Computed values

GaNb2C in R3m, No. 160; DFT-r2SCAN; resistivity from phonons at 300 K (in the basal plane): 14.92 μΩ cm; resistivity from phonons at 300 K (along c): 76.73 μΩ cm; electron-phonon coupling constant λ: 0.429; electrons' mean free path at 300 K: 6.899 nm
ZrHfY in P3m1, No. 156; DFT-PBEsol (remark: doubtful); resistivity from phonons at 300 K (in the basal plane): 79.01 μΩ cm; resistivity from phonons at 300 K (along c): 81.22 μΩ cm; electron-phonon coupling constant λ: 1.352; electrons' mean free path at 300 K: 1.358 nm
Y2NO in R-3m, No. 166; DFT-r2SCAN; resistivity from phonons at 300 K (in the basal plane): 14.03 μΩ cm; resistivity from phonons at 300 K (along c): 16.12 μΩ cm; electron-phonon coupling constant λ: 0.421; electrons' mean free path at 300 K: 9.019 nm
body-centered cubic Na, -2.25% (111) biaxial strain, out-of-plane dimension fixed; DFT-r2SCAN; resistivity from phonons at 300 K (in the basal plane): 2.699 μΩ cm; resistivity from phonons at 300 K (along c): 2.824 μΩ cm; electron-phonon coupling constant λ: 0.160; electrons' mean free path at 300 K: 50.76 nm; vs observed: unstrained Na (Im-3m): electron–phonon coupling constant 0.16 (recommended thermodynamic lambda); unstrained Na (bcc, Im-3m): resistivity 4.75 μΩ cm, resistivity 4.7 μΩ cm (293 K)
Sc3Si2 in P4/mbm, No. 127; DFT-r2SCAN; resistivity from phonons at 300 K (in the basal plane): 50.42 μΩ cm; resistivity from phonons at 300 K (along c): 100.6 μΩ cm; electron-phonon coupling constant λ: 0.489; electrons' mean free path at 300 K: 2.845 nm
ZnTi2Hf in P4/mmm, No. 123; DFT-r2SCAN; resistivity from phonons at 300 K (in the basal plane): 37.87 μΩ cm; resistivity from phonons at 300 K (along c): 98.10 μΩ cm; electron-phonon coupling constant λ: 0.532; electrons' mean free path at 300 K: 2.554 nm
ZrYN2 in P4/mmm, No. 123; DFT-r2SCAN; resistivity from phonons at 300 K (in the basal plane): 19.55 μΩ cm; resistivity from phonons at 300 K (along c): 17.38 μΩ cm; electron-phonon coupling constant λ: 0.580; electrons' mean free path at 300 K: 6.833 nm
CuInSn in P63mc; DFT-r2SCAN; resistivity from phonons at 300 K (in the basal plane): 12.82 μΩ cm; resistivity from phonons at 300 K (along c): 14.58 μΩ cm; electron-phonon coupling constant λ: 0.631; electrons' mean free path at 300 K: 7.737 nm
C15 ZrCo2 in Fd-3m, +1.6% uniaxial strain along [001]; DFT-PBEsol; resistivity from phonons at 300 K (in the basal plane): 44.55 μΩ cm; resistivity from phonons at 300 K (along c): 42.84 μΩ cm; electron-phonon coupling constant λ: 0.530; electrons' mean free path at 300 K: 2.145 nm
Cu2VZrGe4 in P4mm, No. 99; DFT-r2SCAN; resistivity from phonons at 300 K (in the basal plane): 26.60 μΩ cm; resistivity from phonons at 300 K (along c): 77.08 μΩ cm; electron-phonon coupling constant λ: 0.232; electrons' mean free path at 300 K: 11.62 nm
ReB2-type RuB2; DFT-r2SCAN; resistivity from phonons at 300 K (in the basal plane): 92.60 μΩ cm; resistivity from phonons at 300 K (along c): 15.63 μΩ cm; electrons' mean free path at 300 K: 6.187 nm; vs observed: RuB2 (orthorhombic layered, puckered boron honeycomb, Pmmn): resistivity 22.5 μΩ cm (315 K, electrical transport)
GaZnAg2 in I-4m2, No. 119; DFT-r2SCAN; resistivity from phonons at 300 K (in the basal plane): 11.35 μΩ cm; resistivity from phonons at 300 K (along c): 21.85 μΩ cm; electron-phonon coupling constant λ: 0.633; electrons' mean free path at 300 K: 8.873 nm
AlPtSr in P-62m, No. 189, lattice parameters set to CaPtAl values; DFT-PBEsol; resistivity from phonons at 300 K (in the basal plane): 44.09 μΩ cm; resistivity from phonons at 300 K (along c): 50.07 μΩ cm; electron-phonon coupling constant λ: 0.492; electrons' mean free path at 300 K: 6.001 nm
MgLaCuAu in R3m, on the lattice of MgLaPtAu; DFT-r2SCAN; resistivity from phonons at 300 K (in the basal plane): 20.73 μΩ cm; resistivity from phonons at 300 K (along c): 59.48 μΩ cm; electron-phonon coupling constant λ: 0.575; electrons' mean free path at 300 K: 5.197 nm
Mo2BSn in P6_3/mmc, No. 194; DFT-r2SCAN; resistivity from phonons at 300 K (in the basal plane): 31.94 μΩ cm; resistivity from phonons at 300 K (along c): 45.98 μΩ cm; electron-phonon coupling constant λ: 0.686; electrons' mean free path at 300 K: 3.558 nm
MoV3Ta2 in R-3m, No. 166; DFT-r2SCAN; resistivity from phonons at 300 K (in the basal plane): 15.57 μΩ cm; resistivity from phonons at 300 K (along c): 12.55 μΩ cm; electron-phonon coupling constant λ: 0.128; electrons' mean free path at 300 K: 18.06 nm